tetragonal NbLaO4 (space group P-4m2, tetragonal) by DFT (r2SCAN) (remark: doubtful: it includes the strain energy of another functional's geometry) → ΔH_f -3.04 eV/atom
rhombohedral Pb2SSe (space group R-3m, rhombohedral), (0001) plane strained biaxially by +1.5%, remaining dimensions unchanged by DFT (PBEsol) → calculated band gap 0.21 eV [experimental value: unstrained PbS0.5Se0.5 (alloy, Fm-3m): band gap = 0.33 eV (300 K)]
Ni2GeSi2 (space group I4/mmm) by DFT (PBEsol) → length of lattice vector a 3.717 Å, cell parameter along the c axis 9.930 Å, ρ 5.960 g cm⁻³, average nearest-neighbor distance 2.397 Å
trigonal In3NiPd (space group P3m1, trigonal), -1.5% uniaxial strain parallel to [0001] by DFT (PBEsol) → average strain perpendicular to the loading direction 0.447 %
GeSi3O8 (space group Immm) by DFT (PBE) → V/N 8.5 Å³ per atom
monoclinic IrPtCo2Si4 (space group Pm, monoclinic), fixed Co2PtNiSi4 cell by DFT-LDA → mean density of states in a window of roughly ±0.2 eV centred on E_F 0.313 states/eV per atom
Zr2NbN3 (space group P-3m1), +2% biaxial strain in the (0001) plane by DFT (PBEsol) → length of lattice vector a 3.247 Å, cell parameter along the c axis 7.612 Å, ρ 7.584 g cm⁻³, average nearest-neighbor distance 2.254 Å, d_min(Nb–first shell) 2.236 Å, longest Nb–neighbour distance in the first coordination sphere 2.236 Å
wolframite NbInO4 by DFT (r2SCAN) → ΔH_f -2.51 eV/atom
trigonal AlGa7N8 (space group P3m1, trigonal), +2% isotropic strain within the (0001) plane by HSE06@PBE → calculated minimum direct band gap 3.131 eV
hexagonal NbTaC2 (space group P-6, hexagonal), fixed TaNbN2 cell by DFT (PBEsol) → lowest zone-center optical phonon frequency (negative if imaginary) -108.5 1/cm
rhombohedral GeZnO2 (space group R-3m, rhombohedral) by DFT (PBEsol) → harmonic mean of the directional hole effective masses 0.674 m_e
GeSnSe4, sheet by PET-OMAD-S (machine-learned potential) → lowest zone-center optical phonon frequency (negative if imaginary) 62.98 1/cm
Sn2HgSeTe2 (space group P3m1) by PET-OMat-S (machine-learned potential) → ΔH_f -0.23 eV/atom
ZrMoTi2O8 (space group C222) by SevenNet-l3i5 (machine-learned potential) → lowest zone-center optical phonon frequency (negative if imaginary) -113.0 1/cm
WMoS2Se2 (space group P3m1), +1% uniaxial strain along [11-20] by DFT-LDA → V/N 18.4 Å³ per atom
hexagonal Fe3Zr2Ge (space group P6_3/mmc, hexagonal), -2.4% isotropic strain within the (0001) plane by CHGNet 0.3.0 (machine-learned potential) → V/N 14.7 Å³ per atom